DFT results

Within LDA, the (110) surface of Rb2KCoH6 in Fm-3m (11.7 Å film) is found to have an E_vac − E_CBM of 2.0 eV.
Zn substituting for Nb in Nb3Au in Pm-3n (1 in 24) was studied in PBEsol, where its substitutional energy equals 0.3 eV.
A neutral Co vacancy in NbCoAl5 in P4/mmm (28-atom cell) was studied in r²SCAN, where its density of states within about 0.4 eV of the Fermi energy equals 0.470 states/eV per atom.
Within vdW-DF2, the SrYAu2Zn2(11-20) surface in P-3m1 (6.8 Å thick film) (remark: doubtful: it includes the strain energy of another functional's geometry) is found to have an E_surf of 0.8 J m-2.
Ba2IrO4 in P4/mmm was studied in r²SCAN (remark: not the ground state), where its theoretical widest DOS gap near the Fermi level EF equals 0.452 eV. As measured, Ba2IrO4 (I4/mmm) has a band gap of 0.11 eV (film, 295 K, optical absorption edge).
Within LDA, the Mg2FeGa3(10-10) surface in P63/mmc (4.5 Å thick film) (remark: doubtful) is found to have a spin polarisation of the electronic states near the Fermi level of -22.71 %.
The (100) surface of Ta8Pd in I4/mmm (14.4 Å film) was studied in HISS, where its density of states within about 0.2 eV of the Fermi energy equals 0.682 states/eV per atom.
A (100) film of ScHfSn (about 8 Å thick ({110} on the underlying tetragonal axes), with Lu for the outermost Sc) was studied in r²SCAN, where its work function Φ equals 3.9 eV.